Formula & Space group & System & Theory & Remark & Calculated smallest direct gap [eV] & observed \\
\hline
Li4SrSe2I2 & P4/mmm & +1% uniaxial deformation along [110] & mBJ & - & 2.956 & - \\
Cd2ZnS2Se & Imm2 & -0.8% biaxial strain in the (010) plane & HSE06@PBE & - & 1.745 & - \\
Cs4HFBr2 & Cmmm & (010) in-plane biaxial strain of -3.6% & HSEsol & - & 4.469 & - \\
w-BN & P63mc & - & HSEsol & - & 9.828 & BN (hexagonal (layered), P63/mmc): smallest direct gap 6.42 eV (film, 300 K, photocurrent excitation spectroscopy) \\
cubic strontium hafnate & - & - & LDA & - & 3.815 & SrHfO3 (Pnma): band gap 6.1 eV (film, spectroscopic ellipsometry) \\
W3MoS7Se & P3m1 & - & HSE06@PBE & - & 1.615 & - \\
B6Sb & R-3m & - & HSE06@PBE & - & 3.168 & - \\
SnGe3Se2Te2 & Pm & - & rev-vdW-DF2 & - & 0.539 & - \\
Hf2Pt2S7Se & Cm & - & PBE0 & - & 2.515 & - \\
ScYN2 & P-6m2 & at p = 5 GPa & HSE06+D3(BJ) & - & 1.841 & - \\
Ba2ZrPbO6 & I4/m & (001) in-plane biaxial strain of -0.8% & r²SCAN & - & 2.554 & - \\
defect chalcopyrite cadmium gallium selenide & - & - & HSE06@PBE & - & 2.263 & smallest direct gap 2.5 eV (photoconductivity) \\
zirconium silicate (ZrSiO4) & R-3m & at p = 2 GPa & HSE06@PBE & - & 5.409 & - \\
YPb2TaO6 & P4/mmm & at 12 GPa & PBE0@PBE & - & 3.860 & - \\
InAlPAs & P3m1 & +0.5% biaxial strain in the (0001) plane & GW (G0W0@PBE) & - & 1.914 & - \\
aluminum tantalate (AlTaO4) & Cmc2_1 & - & LDA & - & 3.220 & - \\
zirconium germanate (ZrGeO4) & P-4m2 & at p = 12 GPa & GW (G0W0@PBE) & - & 2.646 & - \\
Sn3GeO4 & Cm & at p = 1.5 GPa & rev-vdW-DF2 & - & 1.626 & - \\
In2AlP2As & P3m1 & - & HSE06@PBE & - & 1.366 & - \\
InGa2AlS6 & R3 & - & HSE06@PBE & - & 2.202 & - \\
HfZrSnSe6 & - & freestanding sheet & LDA & doubtful: the gap is so narrow that the bands may be crossed or inverted & 0.418 & - \\
Al2AsSb & R3m & (0001) in-plane biaxial strain of +1.6% & r²SCAN & - & 0.683 & - \\
CdSnSi2O6 & C2/c & (001) in-plane biaxial strain of -2.4% & HSE06@PBE & - & 4.379 & - \\
AlBN2 & Pmm2 & at p = 1.5 GPa & PBE0 & - & 4.548 & - \\
CuAu-ordered Ga2PAs & P-4m2 & - & PBE+D3 & - & 0.847 & GaP0.5As0.5 (alloy, F-43m): smallest direct gap 2.04 eV (polycrystal, 1e+17 carriers per cm³, 300 K, electroreflectance) \\
hexagonal sodium antimonide & P6_3/mmc & at p = 1.5 GPa & r²SCAN & - & 1.177 & Na3Sb (α, P63/mmc) at ambient pressure: band gap 1.1 eV \\
copper(I) chloride (CuCl) & Pm-3m & - & PBE+D3(BJ) & doubtful: the gap is so narrow that the bands may be crossed or inverted & 0.988 & CuCl (F-43m): band gap 3.35 eV (298 K, direct) \\
AuSbO2 & P4mm & - & LDA (VWN) & doubtful: the gap is so narrow that the bands may be crossed or inverted & 0.447 & - \\
cubic Cs3AlF6 & Fm-3m & +1% uniaxial strain along [110], other dimensions held & PBE0@PBE & - & 9.531 & - \\
InGa5Te6 & - & freestanding sheet, isotropic in-plane strain of +1.2% & LDA & - & 1.428 & - \\
InGa5N6 & Cm & (001) in-plane biaxial strain of -1.5% & HSE06@PBE & - & 2.535 & - \\
InAlSb2 & P-4m2 & at p = 2 GPa & HSE06@PBE & - & 1.346 & - \\